sulvanite Cu3NbS4 (space group P-43m) | GGA-PBEsol | lattice constant a: 5.435 Å | density: 4.260 g/cm³ | mean distance to the nearest neighbour: 2.318 Å | shortest distance from S to its first shell of neighbours: 2.305 Å | longest distance from S to its first shell of neighbours: 2.338 Å [measured: a = 5.5 Å (294 K, diffraction)]
ordered Sc0.5In0.5N (space group C2/m, monoclinic) | PET-MAD-S 1.6+D3(BJ) (machine-learned potential) | formation energy: -1.1 eV/atom
CuLiS8Ti4 (space group F-43m, cubic) | HSEsol | calculated band gap: 0.0 eV
Cu2ZnHfSe4 (space group I-4), -2% uniaxial strain along [001] | GGA-PBEsol | mean transverse strain: 0.857 %
CSi (space group P-6m2, hexagonal) | PBEsol+D3 (remark: doubtful: it includes the strain energy of another functional's geometry) | energy relative to the P3m1 structure: 1237 meV/atom
ordered ZnS0.5Se0.5 (space group P3m1, trigonal), at 2 GPa | Stillinger-Weber (force field) | volume: 21 Å³/atom
ordered Ge0.125Si0.875 (space group Pm, monoclinic), +1.2% uniaxial strain along [001] | Tersoff (force field) | energy relative to the unstrained cell: 1.280 meV/atom | uniaxial stress, positive in tension: 1.688 GPa
BiCuO2 (space group Immm, orthorhombic), -2.25% biaxial strain in the (010) plane, other dimensions held | r²SCAN | hole mass (harmonic mean over directions): 1.324 m_e | energy relative to the unstrained cell: 12.23 meV/atom | mean in-plane stress, positive in tension: -5.165 GPa
HfO6RuSr2 (space group C2/m, monoclinic) | MACE-MPA-0 (machine-learned potential) | lowest optical phonon at the zone centre (negative if imaginary): 55.56 cm⁻¹
ordered Ge0.5Si0.5O2 (space group P2/m, monoclinic) | rigid-ion Morse (force field) | volume: 9 Å³/atom
low quartz (O2Si) | r2SCAN+D4 | energy relative to the P41212 structure: -14.41 meV/atom
beta-FeB (space group Pnma), no spin | AM05 | density of states within about 0.2 eV of the Fermi level: 1.307 states/eV per atom | energy relative to the ferromagnetic start: 85.64 meV per Fe atom
AuHO2, 2D slab, +0.75% uniaxial strain along a shortest lattice vector | r²SCAN (remark: doubtful) | ionization potential: 6.7 eV
NbMo (space group R-3m) | LAK | formation energy: 0.3 eV/atom
CoMo4Ni2Pt (space group P4/mmm, tetragonal) | MACE-MPA-0 (machine-learned potential) | lowest optical phonon at the zone centre (negative if imaginary): 86.24 cm⁻¹
Fe4Sb2Zr3 (space group P-62m, hexagonal), at 1.5 GPa | GGA-PBE | density of states within about 0.2 eV of the Fermi level: 0.793 states/eV per atom
AlAsGaSb (space group R3m, rhombohedral), -2% biaxial strain in the (0001) plane | PBE+D3(BJ) | energy relative to the unstrained cell: 8.635 meV/atom | mean in-plane stress, positive in tension: -2.730 GPa
ordered Ta0.25Nb0.75Co2 (space group P-4m2, tetragonal), -2% biaxial strain in the (001) plane | DFT-LDA | lattice constant a: 4.565 Å | lattice constant c: 6.722 Å | density: 11.04 g/cm³ | mean distance to the nearest neighbour: 2.413 Å | shortest distance from Ta to its first shell of neighbours: 2.685 Å | longest distance from Ta to its first shell of neighbours: 2.841 Å
Ge2O6TiZr (space group R3m, rhombohedral), -1.2% uniaxial strain along [0001] | HSE | calculated band gap: 3.6 eV
PbCdSeTe (space group Amm2), at 8 GPa | GGA-PBEsol | longest distance from Pb to its first shell of neighbours: 3.021 Å | change in volume: -12.68 %
Au2GaScSe4 (space group P-3m1, trigonal) | SevenNet-0 (machine-learned potential) | volume: 26 Å³/atom
CrN8W7 (space group P3m1, trigonal) | SevenNet-l3i5 (machine-learned potential) | formation energy: -0.3 eV/atom
Ga2O3 (space group R-3, rhombohedral), +1.2% uniaxial strain along [0001] | GGA-PBEsol | calculated smallest direct gap: 2.836 eV [measured: unstrained Ga2O3 (β, C2/m): smallest direct gap = 4.9 eV (ARPES)]
Ba2O6TiZr (space group P4/mmm, tetragonal), at 6 GPa | GGA-PBEsol | volume: 13 Å³/atom
AgMo (space group P-6m2, hexagonal), on the lattice of CoAg | GGA-PBEsol | mean distance to the nearest neighbour: 2.669 Å | mean distance from the Mo site to its 12 nearest neighbours: 2.692 Å
fcc Ir (space group Fm-3m, cubic), at 12 GPa | r²SCAN | lattice constant a: 3.815 Å | density: 23.00 g/cm³ | mean distance to the nearest neighbour: 2.697 Å | shortest distance from Ir to its first shell of neighbours: 2.697 Å | longest distance from Ir to its first shell of neighbours: 2.697 Å | change in volume: -2.898 % [measured: Ir (Fm-3m) at ambient pressure: a = 3.83 Å, density = 22.56 g/cm³ (at STP)]
InN2Y (space group Cmmm, orthorhombic) | DFT-LDA | calculated band gap: 0.7 eV
CsCuO2 (space group Cmcm, orthorhombic), -1.5% biaxial strain in the (001) plane | GGA-PBEsol (remark: doubtful) | electron effective mass: 5.12 m_e
Ge2HfTa2V (space group Amm2, orthorhombic), at 6 GPa | DFT-LDA | calculated band gap: 0.0 eV
AuSbO2 (space group P3m1) | PBEsol+D3(BJ) (remark: doubtful: it includes the strain energy of another functional's geometry) | formation energy: -0.3 eV/atom
α-AlF3 (space group R-3c) | GGA-PBE | lattice constant a: 5.053 Å | lattice constant c: 12.61 Å | density: 3.000 g/cm³ | mean distance to the nearest neighbour: 1.822 Å [measured: a = 4.92 Å (hexagonal), density = 3.1 g/cm³ (trigonal)]
TaAs2 (space group P6222) | GGA-PBE | calculated band gap: 0.0 eV